Computed values

We ran PBEsol on AgCuSeO₄ [#82] and found that its density of states within about 0.2 eV of the Fermi level is 0.281 states/eV per atom.
When Na₂Se [#224] is calculated with HSE06, the volume is 40.8 Å³/atom. Experiment gives Na2Se (Fm-3m) a volume of 26.31 Å³/atom (diffraction).
When Cd3Mg3SSe5 [P3m1] is calculated with PBEsol, the hole mass (harmonic mean over directions) is 0.389 m_e, the shear modulus (Hill average) is 14.91 GPa, the Young's modulus (Hill average) is 40.75 GPa, the elastic constant C11 is 72.58 GPa and the elastic constant C12 is 43.68 GPa.
When AgFe2GaTe4 [P1] is calculated with PET-OMat-S (machine-learned potential) (remark: not the ground state), the energy of formation is 0.01 eV/atom.
We ran vdW-DF3-opt1 on WNb₂Ge₂Si₄ [#12] (+3% uniaxial strain along [001]) and found that its density of states within about 0.2 eV of the Fermi level is 0.284 states/eV per atom.
We ran LAK on BaSrScSbO₆ [#146] (remark: doubtful) and found that its hole mass (harmonic mean over directions) is 1.433 m_e.
When chalcopyrite ZnGeAs₂ (at 0.5 GPa) is calculated with PBEsol, the shear modulus (Hill average) is 40.22 GPa, the Young's modulus (Hill average) is 101.4 GPa, the elastic constant C11 is 107.2 GPa, the elastic constant C12 is 52.54 GPa and the elastic constant C13 is 52.64 GPa.
We ran r2SCAN on Zr₅Cu₃ [#123] (+1% biaxial strain in the (001) plane) and found that its lattice constant a is 3.242 Å, its lattice constant c is 14.41 Å, its density is 7.091 g/cm³, its mean distance to the nearest neighbour is 2.847 Å, its shortest distance from Zr to its first shell of neighbours is 2.820 Å and its longest distance from Zr to its first shell of neighbours is 3.426 Å.
When LiZrNiIn [#129] is calculated with PBEsol, the volume is 16.5 Å³/atom.
We ran PBEsol on InSc₄N₅ [#87] and found that its energy of formation is -1.62 eV/atom.
We ran PBEsol on FePtAl₂ [#123] and found that its elastic constant C13 is 146.8 GPa, its elastic constant C33 is 332.4 GPa, its elastic constant C44 is 120.0 GPa, its Poisson's ratio (Hill average) is 0.298, its longitudinal speed of sound in a polycrystal is 5.722 km/s and its transverse speed of sound in a polycrystal is 3.068 km/s.
We ran r²SCAN+D3(BJ) on NbW₃Se₈ [#25] and found that its volume is 20.8 Å³/atom.
When Mo₂O₂ICl₇ [#1] (at 1 GPa) is calculated with rev-vdW-DF2, the mean electron mass is 1.21 m_e.
When CBrN [#129] is calculated with PBEsol+D3(BJ), the volume is 21.2 Å³/atom.
We ran HSE12 on PuGe [#62] (+1.5% biaxial strain in the (100) plane, other dimensions held) and found that its calculated band gap is 0.00 eV.
We ran HSE06 on FeCo₃Si₂ [#12] (at 10 GPa) (remark: doubtful) and found that its volume is 10.5 Å³/atom.
When TaNb₂C [#65] is calculated with vdW-DF-C09, the density of states within about 0.2 eV of the Fermi level is 0.544 states/eV per atom and the mean Fermi velocity is 3.977 10⁵ m/s.
We ran AM05 on Hf₂GaAl₃ [#166] and found that its energy of formation is -0.47 eV/atom.
We ran evGW0@r²SCAN on Sc₂In₂As₃F₃ [#5] (on the lattice of Sc2In2P3F3) and found that its calculated band gap is 0.72 eV.
When Ti₂RuFeO₆ [#8] is calculated with MACE-MPA-0 (machine-learned potential) (remark: doubtful: it relaxed to a cell whose proportions differ from the given one's by over 8%), the bulk modulus is 106 GPa.
When SnSi₃Bi₄S₄ [#1] is calculated with PET-OMat-S+D3(BJ) (machine-learned potential), the shear modulus (Hill average) is 11.77 GPa, the Young's modulus (Hill average) is 30.38 GPa and the Poisson's ratio (Hill average) is 0.290.
We ran PET-MAD-S 1.6+D3(BJ) (machine-learned potential) on NaHgPS₄ [#82] and found that its lowest optical phonon at the zone centre (negative if imaginary) is 14.40 cm⁻¹.
When Ti2Se [P63/mmc] is calculated with r2SCAN, the elastic constant C33 is 263.1 GPa, the elastic constant C44 is 92.70 GPa, the Poisson's ratio (Hill average) is 0.263, the longitudinal speed of sound in a polycrystal is 6.127 km/s, the transverse speed of sound in a polycrystal is 3.477 km/s and the elastic Debye temperature is 442.9 K.
When PuPt₃ [#123] is calculated with LDA (remark: not the ground state; doubtful: it includes the strain energy of another functional's geometry), the energy of formation is -0.69 eV/atom. In experiments on PuPt3 (Pm-3m), the formation enthalpy is -219 kJ/mol, or -0.568 eV/atom (298 K, Knudsen effusion mass spectrometry).
We ran PET-OMat-S (machine-learned potential) on LuScTl₂Se₄ [#10] and found that its lowest optical phonon at the zone centre (negative if imaginary) is 23.13 cm⁻¹.
When Mg2GeO4 [P-3m1] is calculated with PBEsol, the calculated smallest direct gap is 3.432 eV. Experiment gives Mg2GeO4 (spinel, Fd-3m) an optical gap of 5.1 eV (film, spectroscopic ellipsometry).
We ran r²SCAN+rVV10 on Fe₃SnTe₂ [#194] and found that its energy of formation is 0.05 eV/atom.
When Mg₅PdIn [#123] is calculated with GAM, the energy of formation is -0.04 eV/atom.
We ran r2SCAN on TiSnPt2S8 [C2/m] (+1.6% uniaxial strain along [001]) (remark: doubtful) and found that its hole mass (harmonic mean over directions) is 0.906 m_e.
We ran evGW0@r²SCAN on HfZrMo₄O₁₆ [#5] and found that its onset of strong absorption (10 per μm) is 5.236 eV, its reflectance at 589 nm is 13.71 %, its refractive index at 589 nm is 2.176, its extinction coefficient at 589 nm is 0.000, its refractive index at 193 nm is 3.034 and its extinction coefficient at 193 nm is 1.225.
When YZnAsO [#129] is calculated with HSE06, the calculated band gap is 1.84 eV. In the lab, YZnAsO (P4/nmm) shows a band gap of 1.9 eV (optical).
We ran HSE06 on MnRhNiGa [#47] and found that its density of states within about 0.2 eV of the Fermi level is 0.190 states/eV per atom, its spin polarisation near the Fermi level is 4.91 % and its largest spin moment on one atom is 4.150 μB.